{"compound": "BaMg2Ge2", "space_group": "I4/mmm", "system": "(100) surface, 4.6 Å film", "method": "rVV10", "vacuum work function [eV]": 3.09}
{"compound": "BaAgSi", "space_group": "P213", "method": "OFR2", "DOS near EF (about ±0.4 eV) [states/eV per atom]": 0.526}
{"compound": "B2 TiRu", "space_group": "Pm-3m", "system": "substitutional Nb impurity at the Ti site, 1 in 16", "method": "r2SCAN+D3(BJ)", "remark": "doubtful", "substitution energy E_sub [eV]": 1.04}
{"compound": "Ag1 Cu1(101) slab", "space_group": "P4/nmm", "system": "8.3 Å film", "method": "PBEsol", "vacuum work function [eV]": 4.45}
{"compound": "Pt1 S2", "space_group": "R-3m", "method": "HSE06+D3", "computed energy gap [eV]": 1.65, "observed": "Pt1 S2 (P-3m1): band gap = 0.95 eV"}
{"compound": "Br2 O1 Rb4", "space_group": "I4/mmm", "method": "LDA", "V/N [A^3/atom]": 33.2, "observed": "volume = 36.52 Å³/atom (diffraction)"}
{"compound": "hexagonal V5Si3", "system": "substitutional As impurity at the Si site, 1 in 12", "method": "LDA", "DOS near EF (about ±0.4 eV) [states/eV per atom]": 0.976, "net spin magnetic moment per cell [μB]": 0.000, "largest atomic spin magnetic moment [μB]": 0.000}
{"compound": "Be1 C16 Mg7", "space_group": "Immm", "system": "far pair", "method": "SCAN", "remark": "doubtful: it includes the strain energy of another functional's geometry", "binding energy Eb of the defect pair (negative for attraction) [eV]": 1.604}